With PBEsol, we obtain for WAl$_{12}$ [Im$\bar{3}$] a cell length a of 7.540 Å, a volumetric mass density of 3.933 g cm⁻³ and a ⟨d$_{NN}$⟩ of 2.717 Å. In the lab, it shows a = 7.58 Å (WAl12 type) and a density of 3.88 g/cm³ (cubic).

Calculations on IrCo$_5$ [Cmmm] with PBEsol yield a cell length a of 3.546 Å, a cell length b of 10.52 Å, a lattice parameter c of 3.550 Å, a volumetric mass density of 12.21 g cm⁻³, a ⟨d$_{NN}$⟩ of 2.456 Å and a shortest bond length from Co to its first coordination sphere of 2.429 Å.

Calculations on ordered Zr$_{0.25}$Ti$_{0.75}$N [C2/m] (uniaxial [001] strain of -1.5%) with PBE yield a cell length a of 10.21 Å, a cell length b of 3.081 Å, a lattice parameter c of 5.260 Å, a volumetric mass density of 5.924 g cm⁻³, a ⟨d$_{NN}$⟩ of 2.112 Å and a shortest bond length from N to its first coordination sphere of 2.071 Å.

With PBE, we obtain for Sr$_2$HfSnO$_6$ [C2/m] a cell length a of 10.02 Å, a cell length b of 5.802 Å, a lattice parameter c of 5.819 Å, a volumetric mass density of 6.853 g cm⁻³, a ⟨d$_{NN}$⟩ of 2.170 Å and a ∠(a, c) of the conventional cell of 125.5 degrees.

With PBEsol, we obtain for ordered Sn$_{0.5}$Si$_{0.5}$O$_2$ [P2$_1$] (under biaxial strain of +3% in the (001) plane) a cell length a of 5.414 Å, a cell length b of 9.117 Å, a lattice parameter c of 5.277 Å, a volumetric mass density of 3.113 g cm⁻³, a ⟨d$_{NN}$⟩ of 1.677 Å and a shortest bond length from Si to its first coordination sphere of 1.615 Å.

With r2SCAN+rVV10, we obtain for Ca$_2$SnGeF$_8$ [P4mm] (at a pressure of 2 GPa) a cell length a of 4.088 Å, a lattice parameter c of 9.425 Å, a volumetric mass density of 4.464 g cm⁻³, a ⟨d$_{NN}$⟩ of 2.146 Å, a shortest bond length from Sn to its first coordination sphere of 2.104 Å and a maximum first-shell Sn–neighbour separation r$_{max}$ of 2.192 Å.

With PBE+D3(BJ), we obtain for In$_3$GaSe$_3$S [P3m1] (under biaxial strain of -1.5% in the (0001) plane) a cell length a of 3.859 Å, a lattice parameter c of 16.55 Å, a volumetric mass density of 5.313 g cm⁻³, a ⟨d$_{NN}$⟩ of 2.569 Å, a shortest bond length from S to its first coordination sphere of 2.528 Å and a maximum first-shell S–neighbour separation r$_{max}$ of 2.528 Å.

With PBE+D3(BJ), we obtain for ZrPtP$_2$Cl$_2$ [Pm] (uniaxial [100] strain of +1%) a cell length a of 4.495 Å, a cell length b of 3.904 Å, a lattice parameter c of 7.111 Å, a volumetric mass density of 5.586 g cm⁻³, a ⟨d$_{NN}$⟩ of 2.391 Å and a shortest bond length from P to its first coordination sphere of 2.291 Å.

Calculations on Al$_2$B$_2$N$_3$As [Pmm2] with PBE yield a cell length a of 2.821 Å, a cell length b of 3.115 Å, a lattice parameter c of 9.212 Å, a volumetric mass density of 3.949 g cm⁻³ and a ⟨d$_{NN}$⟩ of 1.763 Å.

With r2SCAN, we obtain for Al$_6$PAs$_5$ [Pm] a cell length a of 6.907 Å, a cell length b of 3.991 Å, a lattice parameter c of 9.770 Å, a volumetric mass density of 3.498 g cm⁻³, a ⟨d$_{NN}$⟩ of 2.428 Å and a ∠(a, c) of the conventional cell of 90.03 degrees.

With LDA, we obtain for CsBrF [I4/mmm] a cell length a of 4.140 Å, a lattice parameter c of 19.31 Å, a volumetric mass density of 4.653 g cm⁻³ and a ⟨d$_{NN}$⟩ of 2.529 Å.

With r2SCAN, we obtain for BST50 [I4mm] a cell length a of 5.588 Å, a lattice parameter c of 7.981 Å, a volumetric mass density of 5.553 g cm⁻³, a ⟨d$_{NN}$⟩ of 2.094 Å, a shortest bond length from O to its first coordination sphere of 1.877 Å and a maximum first-shell O–neighbour separation r$_{max}$ of 2.113 Å.

With PBE, we obtain for ordered Ga$_{0.75}$Al$_{0.25}$N [Pm] (under biaxial strain of -1% in the (001) plane) a cell length a of 5.142 Å, a cell length b of 3.163 Å, a lattice parameter c of 5.566 Å, a volumetric mass density of 5.359 g cm⁻³, a ⟨d$_{NN}$⟩ of 1.926 Å and a shortest bond length from Al to its first coordination sphere of 1.898 Å.

With PBE, we obtain for ordered Ga$_{0.25}$Al$_{0.75}$As [Pm] a cell length a of 6.654 Å, a cell length b of 4.050 Å, a lattice parameter c of 7.004 Å, a volumetric mass density of 3.962 g cm⁻³, a ⟨d$_{NN}$⟩ of 2.480 Å and a ∠(a, c) of the conventional cell of 90.02 degrees.

With PBEsol, we obtain for zinc telluride [P6$_3$mc] (uniaxial [11$\bar{2}$0] strain of +1.5%) a cell length a of 4.277 Å, a lattice parameter c of 27.91 Å, a volumetric mass density of 5.741 g cm⁻³, a ⟨d$_{NN}$⟩ of 2.621 Å, a shortest bond length from Te to its first coordination sphere of 2.620 Å and a maximum first-shell Te–neighbour separation r$_{max}$ of 2.633 Å. In the lab, unstrained ZnTe (cubic, F-43m) shows a density of 5.51 g/cm³ (298 K).

Calculations on GeTaCSn [P3m1] (at a pressure of 3 GPa) with PBEsol yield a cell length a of 3.242 Å, a lattice parameter c of 15.74 Å, a volumetric mass density of 8.905 g cm⁻³, a ⟨d$_{NN}$⟩ of 2.298 Å, a shortest bond length from C to its first coordination sphere of 2.018 Å and a maximum first-shell C–neighbour separation r$_{max}$ of 2.214 Å.

Calculations on wurtzite-derived zinc silicon nitride (under biaxial strain of +1.6% in the (010) plane) with r2SCAN yield a cell length a of 5.321 Å, a cell length b of 6.192 Å, a lattice parameter c of 5.106 Å, a volumetric mass density of 4.797 g cm⁻³, a ⟨d$_{NN}$⟩ of 1.820 Å and a shortest bond length from Si to its first coordination sphere of 1.742 Å. Measurements on ZnSiN2 (Pna21) find a = 5.246, b = 6.28, c = 5.022 Å (powder XRD, on the paper's own axes).

With PBEsol, we obtain for GaAl$_2$Sb$_3$ [I$\bar{4}$m2] (uniaxial [001] strain of +1%) a cell length a of 4.341 Å, a lattice parameter c of 18.59 Å, a volumetric mass density of 4.636 g cm⁻³, a ⟨d$_{NN}$⟩ of 2.664 Å, a shortest bond length from Al to its first coordination sphere of 2.670 Å and a maximum first-shell Al–neighbour separation r$_{max}$ of 2.672 Å.

Calculations on ordered SnS$_{1.25}$Se$_{0.75}$ [Cm] with PBEsol yield a cell length a of 12.84 Å, a cell length b of 7.422 Å, a lattice parameter c of 7.474 Å, a volumetric mass density of 4.956 g cm⁻³, a ⟨d$_{NN}$⟩ of 2.607 Å and a ∠(a, c) of the conventional cell of 124.9 degrees.

Calculations on LuFe4Al8 [I4/mmm] (at 4 GPa) with PBEsol yield a cell length a of 8.488 Å, a lattice parameter c of 4.913 Å, a volumetric mass density of 5.763 g cm⁻³, a ⟨d$_{NN}$⟩ of 2.525 Å and an average nearest-neighbor distance at the 10-coordinate Fe site of 2.504 Å. Experimentally, LuFe4Al8 (I4/mmm) at ambient pressure has a = 8.726, c = 5.044 Å (diffraction).

Calculations on a 2D sheet of titanium tribromide (+1.5% uniaxial strain along the shortest lattice vector) with PBEsol yield a cell length a of 6.315 Å, a cell length b of 10.90 Å, a ⟨d$_{NN}$⟩ of 2.529 Å, a geometric thickness (center to center of the outermost atoms) of 3.062 Å, a shortest bond length from Br to its first coordination sphere of 2.511 Å and a maximum first-shell Br–neighbour separation r$_{max}$ of 2.581 Å.

With PBE+D3(BJ), we obtain for CdI2-type hafnium disulfide a cell length a of 3.598 Å, a lattice parameter c of 5.759 Å, a volumetric mass density of 6.238 g cm⁻³ and a ⟨d$_{NN}$⟩ of 2.536 Å. In the lab, it shows a = 3.63, c = 5.86 Å (1T layered) and a density of 6.18 g/cm³ (pycnometry).

With PBE+U, we obtain for La4AgCrO8 [Cmmm] a cell length a of 5.698 Å, a cell length b of 12.42 Å and a lattice parameter c of 5.944 Å.

Calculations on manganese [I$\bar{4}$3m] with PBE (remark: doubtful) yield a cell length a of 8.645 Å, a volumetric mass density of 8.190 g cm⁻³ and a ⟨d$_{NN}$⟩ of 2.268 Å. Experiment gives it a = 8.922 Å (α-Mn) and a density of 7.4 g/cm³ (α, 298 K).

With PBEsol, we obtain for RuNiSi$_4$ [R$\bar{3}$m] a cell length a of 3.862 Å, a lattice parameter c of 19.38 Å, a volumetric mass density of 5.415 g cm⁻³ and a ⟨d$_{NN}$⟩ of 2.352 Å.

Calculations on Co$_3$NiSi$_8$ [Cmmm] (under biaxial strain of -1.6% in the (001) plane) with PBEsol yield a cell length a of 7.398 Å, a cell length b of 10.48 Å, a lattice parameter c of 3.811 Å, a volumetric mass density of 5.170 g cm⁻³, a ⟨d$_{NN}$⟩ of 2.271 Å and a shortest bond length from Ni to its first coordination sphere of 2.305 Å.

With PBEsol, we obtain for V3Ta3C4 [P-3m1] (at 5 GPa) a cell length a of 3.011 Å, a lattice parameter c of 14.65 Å, a volumetric mass density of 10.73 g cm⁻³, a ⟨d$_{NN}$⟩ of 2.075 Å and an average distance from the V site to its first coordination shell of 2.047 Å.

Calculations on trigonal Te [P3121] with LDA yield a cell length a of 4.255 Å, a lattice parameter c of 5.916 Å, a volumetric mass density of 6.852 g cm⁻³ and a ⟨d$_{NN}$⟩ of 2.892 Å. Experimentally, it has a = 4.457, c = 5.927 Å (A8 (Se type), hexagonal, 298 K) and a density of 6.24 g/cm³ (hexagonal (trigonal symmetry), 298 K).

With PBE, we obtain for a sheet of SnPtS4 a cell length a of 3.638 Å, a cell length b of 6.286 Å, a ⟨d$_{NN}$⟩ of 2.437 Å, a geometric thickness (center to center of the outermost atoms) of 2.810 Å, a shortest bond length from S to its first coordination sphere of 2.406 Å and a maximum first-shell S–neighbour separation r$_{max}$ of 2.588 Å.

Calculations on hexagonal Gd2O3 [P-3m1] (+0.5% biaxial strain in the (0001) plane) with PBEsol yield a cell length a of 3.724 Å, a lattice parameter c of 5.800 Å, a volumetric mass density of 8.641 g cm⁻³, a ⟨d$_{NN}$⟩ of 2.306 Å, a shortest bond length from Gd to its first coordination sphere of 2.236 Å and a maximum first-shell Gd–neighbour separation r$_{max}$ of 2.585 Å. In the lab, unstrained Gd2O3 (phase not stated) shows a density of 7.41 g/cm³ (theoretical (fully dense)).

With PBE, we obtain for RuIr2NbO8 [Cmm2] (+0.8% uniaxial strain along [001]) a cell length a of 6.487 Å, a cell length b of 6.602 Å, a lattice parameter c of 6.276 Å, a volumetric mass density of 8.729 g cm⁻³, a ⟨d$_{NN}$⟩ of 1.994 Å and a shortest bond length from Ru to its first coordination sphere of 1.983 Å.

Calculations on LiAg3V4O12 [Cm] with PBE+U yield a cell length a of 17.70 Å, a cell length b of 3.622 Å, a lattice parameter c of 8.114 Å and a ∠(a, c) of the conventional cell of 103.5 degrees.